Computed values

HgSb₂ (space group I4₁22) | LAK | density of states within about 0.2 eV of the Fermi level: 0.229 states/eV per atom
YAlO3 (space group Imma), -3% uniaxial strain along [100], other dimensions held | PBEsol (remark: without LO-TO splitting) | highest zone-center phonon frequency: 799 cm⁻¹
Rb₂K₃NaO₂Te (space group Pmm2) | SevenNet-0 (machine-learned potential) | lowest optical phonon at the zone centre (negative if imaginary): 49.49 cm⁻¹
TaMoAs₂ (space group Imm2), +1% isotropic strain within the (100) plane | HSE06 | calculated band gap: 0.00 eV
CsBaSbBr₆ (space group P312) | PBEsol | calculated band gap: 3.11 eV
Pt₃Se₄Te₂ (space group P3m1), external pressure of 1 GPa | r2SCAN+rVV10 | density of states within about 0.2 eV of the Fermi level: 0.295 states/eV per atom
AgIn₃As₂Te₂ (space group P4̄m2) | r2SCAN (remark: without LO-TO splitting) | highest zone-center phonon frequency: 210 cm⁻¹
CaFeC (space group P4/nmm) | HSEsol | volume: 15.7 Å³ per atom
YSc₃Al₄Ge₄ (space group Cm) | r2SCAN | density: 4.651 g/cm³ | mean distance to the nearest neighbour: 2.697 Å | lattice constant a: 7.893 Å | lattice constant b: 11.16 Å | lattice constant c: 5.415 Å | β of the conventional cell: 111.4 °
CsRbAl₂S₄ (space group C2), -3% [010] uniaxial strain | r2SCAN | lattice constant a: 7.585 Å | lattice constant b: 11.74 Å | lattice constant c: 5.778 Å | density: 2.805 g/cm³ | mean distance to the nearest neighbour: 2.576 Å | shortest distance from Rb to its first shell of neighbours: 3.543 Å
SrOs2O6 (space group P-31m), +1.5% biaxial strain in the (0001) plane | SevenNet-l3i5 (machine-learned potential) (remark: without LO-TO splitting) | highest zone-center phonon frequency: 653 cm⁻¹
VAsP (space group C2/m) | r2SCAN | volume: 15.0 Å³ per atom
Hg₄ZnSe₂Te₃ (space group R3m) | r2SCAN | volume: 31.7 Å³ per atom
hexagonal MgB₂, shear strain of +4.5% between the [11̄00] and [112̄0] directions | WC | lowest optical phonon at the zone centre (negative if imaginary): 332.9 cm⁻¹
CdHg₃ZnTe₅ (space group Imm2), external pressure of 2 GPa | Stillinger-Weber (force field) | lowest optical phonon at the zone centre (negative if imaginary): 30.57 cm⁻¹
Ba₃PtAu₂P₃ (space group R32) | PET-OMat-S (machine-learned potential) (remark: without LO-TO splitting) | highest zone-center phonon frequency: 287 cm⁻¹
Na₂TaBiO₆ (space group R3), under biaxial strain of +1.6% in the (0001) plane, other dimensions fixed | PET-OMat-S (machine-learned potential) | energy relative to the unstrained cell: 5.694 meV/atom | mean in-plane stress, positive in tension: 4.284 GPa
Li₃Ti₃Ir₃SnSi₂ (space group Imm2), +2.25% isotropic strain within the (100) plane | HSE06 (remark: without LO-TO splitting) | highest zone-center phonon frequency: 494 cm⁻¹
β-cristobalite SiO2 (space group I-42d), +1.2% shear strain between [110] and [001] | r2SCAN (remark: without LO-TO splitting) | highest zone-center phonon frequency: 1138 cm⁻¹ [experimental value: unstrained SiO2 (rutile (stishovite), P42/mnm): highest zone-centre phonon = 967 cm⁻¹ (Raman scattering)]
SnTe₂ (space group I4/mmm) | r2SCAN+SOC | density of states within about 0.2 eV of the Fermi level: 0.602 states/eV per atom
LiGaC (space group F-43m) | PBEsol on HSE06 bands+SOC | electron mobility at 300 K (mean over directions): 518.0 cm²/(V s) | hole mobility at 300 K (mean over directions): 194.7 cm²/(V s)
GePTe3 (space group R-3), +1.5% biaxial strain in the (0001) plane | LDA | energy relative to the unstrained cell: 3.417 meV/atom | mean in-plane stress, positive in tension: 1.278 GPa
Fr2KYI6 (space group Fm-3m) | PBEsol | formation energy: -1.64 eV per atom
KZn₄Sb₃ (space group P4/mmm) | HSE06 | elastic constant C33: 39.20 GPa | elastic constant C44: 3.92 GPa | Poisson's ratio (Hill average): 0.358 | longitudinal speed of sound in a polycrystal: 2.728 km/s | transverse speed of sound in a polycrystal: 1.282 km/s | elastic Debye temperature: 143.4 K
Hg₂Mg₃S₄Se (space group R3m) | r2SCAN | mean electron effective mass: 0.15 electron masses
Ba₃FeBi₂O₉ (space group P3̄m1), external pressure of 3 GPa | r2SCAN | lattice constant a: 5.900 Å | lattice constant c: 7.253 Å | density: 7.821 g/cm³ | mean distance to the nearest neighbour: 2.232 Å | shortest distance from Fe to its first shell of neighbours: 1.998 Å | longest distance from Fe to its first shell of neighbours: 1.998 Å
Cr₃CoSn₂ (space group P4mm) | PBEsol | net magnetic moment: 0.76 μB per atom
MgPd5 (space group Cmmm), +2.4% biaxial strain in the (001) plane, other dimensions held | EAM (force field) | lowest optical phonon at the zone centre (negative if imaginary): 71.11 cm⁻¹
TeSe₂ (space group C2), under biaxial strain of -2.25% in the (010) plane, other dimensions fixed | rev-vdW-DF2 | energy relative to the unstrained cell: 7.796 meV/atom | mean in-plane stress, positive in tension: -2.110 GPa
In₄Al₂PSb₅ (space group P3m1), -3% isotropic strain within the (0001) plane | r2SCAN | energy relative to the unstrained cell: 19.70 meV/atom | mean in-plane stress, positive in tension: -3.473 GPa
stannite Cu₂ZnGeSe₄ | HISS | calculated smallest direct gap: 1.416 eV [experimental value: Cu2ZnGeSe4 (I-4): band gap = 1.38 eV (powder, diffuse reflectance)]
VSn (space group P6/mmm) | r2SCAN | lattice constant a: 5.436 Å | lattice constant c: 4.622 Å | density: 7.145 g/cm³ | mean distance to the nearest neighbour: 2.743 Å